| crystal | space group | case | theory | atomic volume [A^3/atom] | experiment |
|---|---|---|---|---|---|
| monoclinic Sn3GePb3 | Cm, No. 8 | - | PBEsol | 35 | - |
| rhombohedral ordered Sn0.5Si0.5O2 | R-3m, No. 166 | - | rigid-ion Morse (force field) | 23 | - |
| monoclinic Ge4Si3C | Cm, No. 8 | biaxially strained by -2.4% in the (001) plane | PBEsol | 18 | - |
| YTaBr2Cl6 | P1 | +1% uniaxial strain along [001] | PBE+D3(BJ) | 29 | - |
| hexagonal MnB2 (manganese boride) | P6/mmm, No. 191 | - | PBEsol | 7 | volume 7.92 Å³/atom (diffraction) |
| tetragonal ordered Cd0.2Zn0.8Te | I-4m2, No. 119 | - | PBE+D4 | 30 | - |
| monoclinic Sr2RuNbO6 (strontium ruthenium niobium oxide) | C2/m, No. 12 | -1% [010] uniaxial strain | SevenNet-0 (machine-learned potential) | 13 | - |
| tetragonal Sc3TiAl2O9 (scandium titanium aluminum oxide) | P4/mmm, No. 123 | - | PBEsol | 10 | - |
| V6SnGe | Pm-3 | +1.5% biaxial strain in the (001) plane | SevenNet-0 (machine-learned potential) | 15 | - |
| CuAlSe2 | Amm2 | -1% biaxial strain in the (001) plane | rev-vdW-DF2 | 20 | unstrained CuAlSe2 (I-42d): volume 21.54 Å³/atom (diffraction) |
| Fe2PtPdNi4 | Pmmm | - | PET-OMat-S (machine-learned potential) | 12 | - |
| bcc Ag | - | - | PET-OMat-S (machine-learned potential) | 18 | Ag (Fm-3m): volume 17.06 Å³/atom (diffraction) |